First-principles data

Nb$_{4}$CN$_{3}$ (P3m1), P3m1 order with 25% unlike pairs
functional: LDA
V/N: 10.7 Å^3/atom

Al$_{2}$Ga$_{3}$NP$_{4}$ (R3m)
functional: PBE0
calculated E$_{gap}$: 1.06 eV

antifluorite Mg2Ge (Fm-3m)
functional: PBE
V/N: 22.1 Å^3/atom

Gd2CoSi2 (C2/m)
functional: PBE+U
heat of formation: -0.71 eV per atom

AgIn (C2/m)
functional: PBEsol
length of lattice vector a: 5.079 angstrom
cell length b: 3.488 angstrom
lattice parameter c: 4.847 angstrom
mass density: 9.161 g/cm3
average nearest-neighbor distance: 2.851 angstrom
angle between the a and c axes of the conventional cell: 109.9 degrees

TiPt2NiSi4 (Pm)
functional: PBE
heat of formation: -0.52 eV per atom

CdBaSbF (P4/nmm)
functional: PBE0@PBE
calculated E$_{gap}$: 1.49 eV

YZrNO2 (Pmma)
functional: r2SCAN
electron effective mass m*: 0.47 m0

SnGe2Si3N8 (C2/m), +1.2% uniaxial strain along [100]
functional: PBEsol
distance from silicon to the furthest atom in its first coordination sphere: 1.985 angstrom
mean ε$_{trans}$: -0.229 %

CaNi3Pt4O12 (Im-3)
functional: PBE+U
V/N: 11.0 Å^3/atom

In$_{2}$Cu (C2/m)
functional: PBEsol
heat of formation: 0.09 eV per atom

C11b niobium disilicide, +1% biaxial strain in the (001) plane, other dimensions held
functional: PBE
remark: without LO-TO splitting
maximum zone-center phonon frequency (no LO-TO splitting): 330 cm^-1

NiPtCo$_{2}$ (C2/m)
functional: MACE-MPA-0 (machine-learned potential)
heat of formation: -0.03 eV per atom

LiAuSb (P4/nmm)
functional: r2SCAN+D3(BJ)
density of states N(E) averaged over approximately E$_{F}$ ± 0.4 eV: 0.443 states/eV per atom
relative energy vs. F-43m ordering: 126.9 meV per atom

Nb$_{3}$Te$_{4}$ (P6$_{3}$/m)
functional: MACE-MPA-0 (machine-learned potential)
heat of formation: -0.50 eV per atom

perovskite potassium magnesium hydride, +1.5% biaxial strain in the (001) plane, other dimensions held
functional: PBE+D3
remark: without LO-TO splitting
maximum zone-center phonon frequency (no LO-TO splitting): 1175 cm^-1

MnH₂O₂ (P-3m1), in the MgH₂O₂ lattice
functional: LDA
net spin moment: 1.00 μ_B/atom

α-germanium nitride
functional: r2SCAN
V/N: 12.4 Å^3/atom

ordered MoS$_{1.5}$Se$_{0.5}$ (P3m1)
functional: PBE
calculated minimum direct band gap: 1.321 eV

Fe$_{3}$Pd (Fm-3m)
functional: PET-OMat-S (machine-learned potential)
G$_{H}$: 44.96 GPa
Hill-averaged Young's modulus: 123.7 GPa
C11: 188.1 GPa
C12: 154.4 GPa
C44: 84.62 GPa

rhombohedral barium titanate (R3m), -1% biaxial strain in the (0001) plane
functional: AM05
hole conductivity effective mass (directional harmonic mean): 1.165 m0
E(ε) − E(0): 2.850 meV per atom
mean in-plane normal stress in the tension-positive convention: -3.302 GPa

HfSnS$_{4}$, two-dimensional crystal
functional: PBEsol
electron affinity: 6.26 eV

β-tin nitride
functional: PET-MAD-S 1.6 (machine-learned potential)
V/N: 16.8 Å^3/atom

GeSc2TiO6 (R3)
functional: RPBE
remark: doubtful
hole conductivity effective mass (directional harmonic mean): 7.180 m0

cubic spinel Mn3O4 (Fd-3m)
functional: PBE
density of states N(E) averaged over approximately E$_{F}$ ± 0.4 eV: 0.643 states/eV per atom
near-E$_{F}$ spin polarization: 69.87 %
maximum spin magnetic moment on a single atom: 3.567 Bohr magnetons
experimental value: Mn3O4 (I41/amd): ordered moment = 4.2 μB (give or take 0.1, for Mn²⁺ on the tetrahedral site, the largest, at 10 K, by neutron diffraction, on a powder of the natural mineral)

Ni$_{2}$Co$_{3}$Si$_{10}$ (I4/mmm)
functional: WC
density of states N(E) averaged over approximately E$_{F}$ ± 0.4 eV: 0.216 states/eV per atom

AlTi$_{2}$Mo (Fm-3m)
functional: PET-OMat-S (machine-learned potential)
V/N: 16.0 Å^3/atom

NaMoO2 (R-3m)
functional: LDA
V/N: 9.9 Å^3/atom

ordered Ga$_{0.75}$Al$_{0.25}$P (R3m), -1.2% biaxial strain in the (0001) plane
functional: GFN1-xTB (tight binding)
E(ε) − E(0): 3.130 meV per atom
mean in-plane normal stress in the tension-positive convention: -1.919 GPa

orthorhombic germanium monosulfide
functional: HSE06@PBE
calculated E$_{gap}$: 1.63 eV
experimental value: band gap = 1.59 eV (single crystal, room-temperature absorption)

B2 RuTi, at 4.5 GPa
functional: LDA
density of states N(E) averaged over approximately E$_{F}$ ± 0.2 eV: 0.259 states/eV per atom
mean Fermi speed: 7.659 10⁵ m/s

MoCrN$_{2}$ (P-6m2)
functional: MACE-MPA-0 (machine-learned potential)
remark: not the ground state
C44: 90.05 GPa
Voigt-Reuss-Hill Poisson ratio ν$_{VRH}$: 0.350
isotropic aggregate V$_{P}$: 7.585 km/s
transverse elastic wave velocity in the polycrystal: 3.639 km/s
Θ$_{D}$ (elastic): 574.2 K